Simulation summary

Within r²SCANh, TiBr2 [P-3m1] is found to have a V/N of 28.2 Å³/atom.
Within r²SCAN+rVV10, wurtzite CdS [#186] is found to have a high-frequency dielectric constant ε∞ of 5.42. In experiments on CdS (P63mc), the electronic permittivity is 5.26.
Within MACE-MPA-0 (a learned potential that was trained on PBE), at its own relaxed structure and not DFT's, B1 KF is found to have a V/N of 19.9 Å³/atom. Measurements on it find a volume of 19.11 Å³/atom (diffraction).
Within revPBE, TiOBr [#59] (remark: in its own antiferromagnetic order) is found to have a magnetization M of 0.00 μ_B/atom.